Computed values

tetragonal Sr2AuAl7 (P-4m2)
functional: AM05
remark: doubtful: it includes the strain energy of another functional's geometry
E_f: -0.3 eV per atom

triclinic AgIn (P-1)
functional: DFT (PBEsol)
cell volume per atom: 21 Å^3/atom

rhombohedral ZnAlAsS (R3m)
functional: DFT-LDA
conduction-band effective mass: 0.15 m_e

trigonal WVS3Se (P3m1)
functional: MS2
N(E) within ~0.2 eV of E_F: 0.219 states/eV per atom
spin polarization near E_F: -65.39 %
largest local magnetic moment (spin contribution): 0.932 μ_B

monoclinic AlGa2P2Sb (Cm), (100)-plane biaxial strain: +1%
functional: r2SCAN meta-GGA
lowest zone-centre optic mode frequency (negative when imaginary): 79.82 cm^-1

cubic TiCo2Ga (Fm-3m), (001)-plane biaxial strain: +4.5%
functional: HSE06 hybrid DFT
remark: doubtful
magnetization M: 0.4 μB per atom
experiment: unstrained TiCo2Ga (Fm-3m): saturation moment per atom 0.1875 μB

tetragonal Fe2CoNiPd4P4 (I-42m), shear strain of +2.25% between the [100] and [001] directions
functional: WC
N(E) within ~0.4 eV of E_F: 0.393 states/eV per atom

orthorhombic ordered In0.75Ga0.25P (Amm2), constrained to the In3GaAs4 lattice
functional: r2SCAN meta-GGA
theoretical smallest direct gap: 0.434 eV
experiment: In0.75Ga0.25P (P63mc): band gap 1.6 eV (nanostructure, 10 K, photoluminescence assigned to band-to-band emission)

tetragonal YZnCuSi2 (I-4m2)
functional: r2SCAN meta-GGA
cell volume per atom: 16 Å^3/atom

ZrVSn (I4/mmm)
functional: DFT (PBEsol)
elastic constant C33: 218.2 GPa
elastic constant C44: 63.83 GPa
Voigt-Reuss-Hill Poisson ratio ν_VRH: 0.335

hexagonal LaPt3Cu2 (P6/mmm), constrained to the LaNi3Cu2 lattice
functional: optB88-vdW
theoretical band gap E_g: 0.0 eV

trigonal SrBaCu2As2 (P-3m1)
functional: r2SCAN meta-GGA
cell volume per atom: 24 Å^3/atom

cubic Co2AlSi (Fm-3m), (110)-plane biaxial strain: +0.8%
functional: MACE-MPA-0 (machine-learned potential)
lowest zone-centre optic mode frequency (negative when imaginary): 221.6 cm^-1

monoclinic CsK2Rb2F5 (C2/m), uniaxially strained by -2% along [001]
functional: r2SCAN meta-GGA
static ε_r: 7

Rh3PtGa2 (P2/m), +2% biaxial strain in the (001) plane
functional: r2SCAN meta-GGA
distance from platinum to the furthest atom in its first coordination sphere: 2.908 Å
strain along the (001) plane normal: -1.651 %

TlInZnSiTe4 (I222)
functional: BEEF-vdW
remark: doubtful: the cell and its end members may not have kept one structure
E_mix (ref. Tl2ZnSiTe4 and In2ZnSiTe4, both I-42m): 0.764 meV/atom

α-tin monosulfide (Pnma)
functional: DFT (PBEsol)
remark: doubtful: it relaxed to a cell whose proportions differ from the given one's by over 8%; without LO-TO splitting
highest-frequency Γ mode without LO–TO splitting: 276 cm^-1

cubic Cs2ZnPbCl6 (Fm-3m)
functional: DFT (PBEsol)
remark: without LO-TO splitting
highest-frequency Γ mode without LO–TO splitting: 281 cm^-1

cubic Cs2NaGaBr6 (Fm-3m)
functional: r2SCAN meta-GGA
calculated density: 4.231 g cm⁻³
average distance from each atom to its closest neighbor: 2.856 Å
a-axis length: 10.96 Å
mean bond length between the Ga site and its 6 nearest neighbours: 2.554 Å

tetragonal Zr8ZnCdGa2 (P422)
functional: HSE06 hybrid DFT
N(E) within ~0.4 eV of E_F: 0.755 states/eV per atom
Hill-averaged shear modulus G_H: 46.20 GPa
Hill-averaged Young's modulus: 120.8 GPa
highest zone-center phonon frequency of the computed cell: 276.9 cm^-1
E_mix (ref. Zr4ZnGa and Zr4CdGa, both I422): 1.005 meV/atom
Voigt-Reuss-Hill Poisson ratio ν_VRH: 0.308

orthorhombic InGa3P2Sb2 (Amm2)
functional: TPSS
remark: doubtful: it includes the strain energy of another functional's geometry
E_f: -0.1 eV per atom

Ba2TlTaO6 (Fm-3m), -1.6% uniaxial strain along [001]
functional: HSE06 hybrid DFT
remark: without LO-TO splitting
highest-frequency Γ mode without LO–TO splitting: 833 cm^-1

Ag2Pd2SnSb (P4mm)
functional: OFR2
E_f: -0.2 eV per atom

tetragonal barium disulfide (I4/mcm), +1.5% (001) biaxial strain, out-of-plane dimension fixed
functional: r2SCAN meta-GGA
theoretical smallest direct gap: 2.225 eV